First-principles data

Crystal & Space group & System & Functional & Mean atomic volume [Å³ per atom] & experiment \\
\hline
MgCd4Se5 & R3m & +2.4% biaxial strain in the (0001) plane & DFT-PBEsol & 28 & - \\
PbTe (lead telluride) & P63/mmc, hexagonal & -2.4% (11-20) biaxial strain & DFT-PBEsol & 33 & unstrained PbTe (Fm-3m): volume 33.90 Å³/atom (diffraction) \\
Bi3Sb2S & P-3m1, trigonal & - & DFT-r2SCAN & 30 & - \\
VO & P4/nmm & - & optB88-vdW & 9 & VO (Fm-3m): volume 8.74 Å³/atom (diffraction) \\
half-Heusler TiPdGe & - & - & PET-OMat-S (machine-learned potential) & 18 & TiPdGe (P-62m): volume 15.52 Å³/atom (293 K, diffraction) \\
ordered Cs0.5Na0.5Br & R-3m, rhombohedral & at 3 gigapascals & SG4 & 31 & - \\
SnO2 (tin dioxide) & P6322, hexagonal & - & DFT-PBEsol & 24 & SnO2 (P42/mnm): volume 11.91 Å³/atom (diffraction) \\
Cd3PBrI2 & Pm, monoclinic & +1.5% uniaxial strain parallel to [010] & CHGNet 0.3.0 (machine-learned potential) & 38 & - \\
Al4NAs2Sb & I-4 & - & DFT (LDA) & 20 & - \\
4H-germanium & - & +2.4% (11-20) biaxial strain & HSE12s & 24 & unstrained Ge (Fd-3m): volume 22.64 Å³/atom (298 K, diffraction) \\
Al2NP & Pmn21, orthorhombic & - & PET-MAD-S 1.6 (machine-learned potential) & 15 & - \\
ZnSiO3 (zinc metasilicate) & R3c, rhombohedral & - & rigid-ion Morse (force field) & 9 & ZnSiO3 (C2/c): volume 11.05 Å³/atom (diffraction) \\
tetragonal barium tungstate & - & - & DFT-PBEsol & 16 & - \\
Cu2In4SbPTe4 & C222 & - & PET-MAD-S 1.6 (machine-learned potential) & 30 & - \\
WRh3 & Pm-3m & - & SCAN & 14 & WRh3 (P63/mmc): volume 14.00 Å³/atom (diffraction) \\
WSe4 & P4/mcc, tetragonal & - & SG4 & 22 & - \\